DFT results

Compound	Symmetry	Case	Method	Remark	Result	experimental value
ordered Si0.5Ge0.5	P-6m2, No. 187	+2.4% biaxial strain in (10-10), no Poisson relaxation	CHGNet 0.3.0 (machine-learned potential)	without LO-TO splitting	ω_max(Γ) 347 cm-1	Si0.5Ge0.5 (diamond-type random alloy, Fd-3m): highest zone-centre phonon = 490 cm⁻¹ (film, 300 K, Raman scattering)
HfGe4SiN8	R3m	+1.6% biaxial strain in the (10-10) plane, other dimensions held	HSE06@PBE	-	calculated energy gap 2.73 eV	-
ZrTaNb4N6	C2/m, No. 12	-	vdW-DF2	-	density of states within about 0.4 eV of the Fermi energy 0.319 states/eV per atom	-
Al4As3Sb	Cm	+4.5% biaxial strain in the (010) plane	HSE06@PBE	-	calculated energy gap 0.97 eV	-
Ta6O	C2/m, No. 12	-1% biaxial strain parallel to (001)	DFT (PBEsol)	-	volume per atom 15.8 Å3/atom	-
rock-salt titanium(IV) carbide	-	-	SCAN	-	density of states within about 0.2 eV of the Fermi energy 0.127 states/eV per atom	-
Sn2SSe	-	sheet	DFT (PBE)	doubtful: the k-points may have missed a band edge, or a crossing of bands	conduction band minimum below the vacuum level 3.43 eV	-
ordered ZnS0.5Te0.5	P-4m2, No. 115	-	HSE06@PBE	-	calculated minimum vertical band gap 1.720 eV	-
Pb3CdTe4	R-3m, No. 166	-	B3LYP	-	calculated energy gap 1.03 eV	-
ScCa2TaO6	Pmm2, No. 25	-	LAK	doubtful	electron effective mass 0.84 m₀	-
BaZnOSe	Pm, No. 6	-1.5% biaxial strain parallel to (001)	DFT (PBE)	-	volume per atom 22.8 Å3/atom	-
ordered Sn0.25Ge0.75Te0.25Se0.75	Pm, No. 6	-	r2SCAN meta-GGA	doubtful	electron effective mass 0.27 m₀	-
Pb2Pd	I4/mmm, No. 139	-	PBE+D3(BJ)	-	incompressibility 62 GPa	-
Fe3Pt2Pd3	P-4m2, No. 115	-	EAM (force field)	-	c44 91.64 GPa	-
TiSe2O6	P21/c, No. 14	-	DFT (PBE)	-	volume per atom 15.1 Å3/atom	volume = 13.75 Å³/atom (diffraction)
IrCo3Si4	R3, No. 146	applied [0001]–[1-100] shear of +3%	r2SCAN meta-GGA	-	average nearest-neighbor distance 2.316 Å; shortest Co–X distance (X in the first shell) 2.283 Å; longest Co bond length in the first coordination shell 2.820 Å	-
ordered Ga0.5Al0.5N	Pmn21, No. 31	ε_[100] = -2.4%, uniaxial	DFT (PBE)	-	m_h* (harmonic average over directions) 0.593 m₀; total energy per atom referenced to zero strain 6.349 meV/atom; longitudinal stress in uniaxial tension (+) or compression (−) -7.546 GPa	-
Al5P2As3	R3m	+0.5% biaxial strain in the (0001) plane	r2SCAN meta-GGA	-	electron effective mass 0.33 m₀	-
KLaTiO4	P4/nmm	+0.8% biaxial strain in the (001) plane	HSE06 hybrid DFT	-	calculated energy gap 4.06 eV	unstrained KLaTiO4 (P4/nmm): band gap = 4.09 eV (powder)
Ba3In2O6	I4/mmm, No. 139	ε_[001] = +1.2%, uniaxial	DFT (PBE)	-	volume per atom 18.2 Å3/atom	unstrained Ba3In2O6 (I4/mmm): volume = 17.33 Å³/atom (diffraction)
Si2CGe	I-42d, No. 122	-	r2SCAN meta-GGA	-	lowest Γ-point phonon frequency excluding acoustic modes (imaginary reported as negative) 163.6 cm-1	-
ordered W0.5Mo0.5STe	P-6m2, No. 187	-	PBE+D3(BJ)	-	volume per atom 20.5 Å3/atom	-
Cd2AlNbS6	R3, No. 146	-	HSE06@PBE	-	calculated minimum vertical band gap 2.131 eV	-
W2MoO9	Cmmm	-1.5% biaxial strain in the (010) plane	DFT-LDA	-	total energy per atom referenced to zero strain 11.30 meV/atom; average in-plane stress (tensile positive) -8.399 GPa	-
ordered In0.75Al0.25P	P-4m2, No. 115	-	PET-OMAD-S+D3(BJ) (machine-learned potential)	-	incompressibility 74 GPa	-
ordered In0.5Ga1.5O3	Cm, No. 8	-3% biaxial strain parallel to (010)	B3LYP	-	calculated minimum vertical band gap 3.859 eV	In0.5Ga1.5O3 (alloy, monoclinic beta-Ga2O3 type (dominant), C2/m): band gap = 4.55 eV (film)
InGaNAs	R3m, No. 160	-	LAK	doubtful: it includes the strain energy of another functional's geometry	E_form -0.26 eV atom⁻¹	-
Heusler MnNi2Sb	Fm-3m, No. 225	-	PBE+D2	-	net spin moment 0.95 μB per atom	saturation moment per atom = 0.825 μB
SrNi2As2	I4/mmm, No. 139	-2.4% biaxial strain parallel to (001)	DFT (PBE)	-	calculated energy gap 0.00 eV	unstrained SrNi2As2 (I4/mmm): band gap = 0 eV (a metal, no gap)
ZrTi2GeO8	P2, No. 3	ε_[010] = -1.5%, uniaxial	HSE06 hybrid DFT	-	calculated energy gap 4.30 eV	-
Cd6ZnS7	I-4m2, No. 119	-	Stillinger-Weber (force field)	-	incompressibility 64 GPa	-
ordered Mo0.5W0.5O3	Amm2, No. 38	+1.6% biaxial strain in (001), no Poisson relaxation	DFT (PBEsol)	doubtful	m_h* (harmonic average over directions) 1.682 m₀	-